{"compound": "In2GaNaBr6", "space_group": "R-3", "method": "r2SCAN", "formation energy per atom [eV/atom]": -1.09}
{"compound": "Rh2TaMg", "space_group": "I4/mmm", "method": "rev-vdW-DF2", "formation energy per atom [eV/atom]": -0.57}
{"compound": "Hg3S2Se", "space_group": "P6_3mc", "method": "r2SCAN+D3(BJ)-ATM", "formation energy per atom [eV/atom]": -0.25}
{"compound": "PtRu2", "space_group": "P-6m2", "method": "PET-OMat-S (machine-learned potential)", "formation energy per atom [eV/atom]": 0.04}
{"compound": "Ba2AlNbO6", "space_group": "P4/mmm", "method": "optB86b-vdW", "remark": "doubtful: it includes the strain energy of another functional's geometry", "formation energy per atom [eV/atom]": -3.20}
{"compound": "ZrTaSi", "space_group": "I4/mmm", "method": "HSE06", "remark": "doubtful: it includes the strain energy of another functional's geometry", "formation energy per atom [eV/atom]": -0.82}
{"compound": "Ca2CuSi", "space_group": "Fm-3m", "method": "TM", "formation energy per atom [eV/atom]": -0.19}
{"compound": "Ni2IrSr2", "space_group": "Immm", "method": "LDA", "remark": "doubtful: it includes the strain energy of another functional's geometry", "formation energy per atom [eV/atom]": -0.09}
{"compound": "In3CuN2S2", "space_group": "P-4m2", "method": "SevenNet-l3i5 (machine-learned potential)", "formation energy per atom [eV/atom]": -0.21}
{"compound": "Ga2AlPAs2", "space_group": "P3m1", "method": "PBEsol", "formation energy per atom [eV/atom]": -0.39}
{"compound": "LaCo", "space_group": "R-3m", "method": "r2SCAN", "formation energy per atom [eV/atom]": 0.05}
{"compound": "TaTlSr2O6", "space_group": "Fm-3m", "method": "HSE06", "formation energy per atom [eV/atom]": -2.41}
{"compound": "roquesite (InCuS2)", "method": "LDA", "formation energy per atom [eV/atom]": -0.59, "experiment": "formation enthalpy -222 kJ/mol (give or take 0.034, from 902 to 1,110 K, by Knudsen-cell mass spectrometry)"}
{"compound": "ordered Zr1.5Ti0.5InC", "space_group": "P3m1", "method": "HSE06", "formation energy per atom [eV/atom]": -0.83}
{"compound": "Ni9PtMn2", "space_group": "P-3m1", "method": "AM05", "remark": "doubtful: it includes the strain energy of another functional's geometry", "formation energy per atom [eV/atom]": -0.06}
{"compound": "Si3As4", "space_group": "P-43m", "method": "PET-OMAD-S (machine-learned potential)", "formation energy per atom [eV/atom]": -0.02}
{"compound": "Rb2SeBr4", "space_group": "I4/mmm", "method": "HSE06", "formation energy per atom [eV/atom]": -1.20}
{"compound": "CaNaAsO4", "space_group": "I-4", "method": "HSE06", "formation energy per atom [eV/atom]": -2.11}
{"compound": "AuKRbAs", "space_group": "P2_1/m", "method": "optB88-vdW", "formation energy per atom [eV/atom]": -0.56}
{"compound": "ordered Cd0.5Hg0.5S0.25Te0.75", "space_group": "Pmm2", "method": "PET-OMAD-S (machine-learned potential)", "formation energy per atom [eV/atom]": -0.27}
{"compound": "MgAg2Sr2O2Se2", "space_group": "I4/mmm", "method": "PBEsol", "formation energy per atom [eV/atom]": -1.71}
{"compound": "GaS", "space_group": "R3m", "method": "rev-vdW-DF2", "formation energy per atom [eV/atom]": -0.74, "experiment": "GaS (P63/mmc): formation enthalpy -46.4 kcal/mol (298 K, combustion calorimetry)"}
{"compound": "ordered W0.5Mo2.5Nb", "space_group": "I4/mmm", "method": "PET-OMAD-S (machine-learned potential)", "formation energy per atom [eV/atom]": -0.07}
{"compound": "IrSb2", "space_group": "Fm-3m", "method": "r2SCAN+rVV10", "formation energy per atom [eV/atom]": -0.15}
{"compound": "CuCaBa", "space_group": "I4mm", "method": "r2SCAN", "formation energy per atom [eV/atom]": 0.05}
{"compound": "AlWS4", "space_group": "P2_1/c", "method": "HSE06", "formation energy per atom [eV/atom]": -0.57}
{"compound": "Al2Rh3Y", "space_group": "P6/mmm", "method": "r2SCAN+SOC", "formation energy per atom [eV/atom]": -0.95}
{"compound": "Rh4W", "space_group": "I4/m", "method": "r2SCAN", "formation energy per atom [eV/atom]": -0.15}
{"compound": "SnNi2Zr2", "space_group": "Cmmm", "method": "PET-OMat-S (machine-learned potential)", "formation energy per atom [eV/atom]": -0.57}
{"compound": "GaSr2Ba", "space_group": "P4mm", "method": "HSE06", "remark": "doubtful: it includes the strain energy of another functional's geometry", "formation energy per atom [eV/atom]": -0.19}
{"compound": "AuNaO2", "space_group": "Cmcm", "method": "r2SCAN", "formation energy per atom [eV/atom]": -0.89}
{"compound": "Al6ZrSc2", "space_group": "P6/mmm", "method": "PBEsol", "formation energy per atom [eV/atom]": -0.48}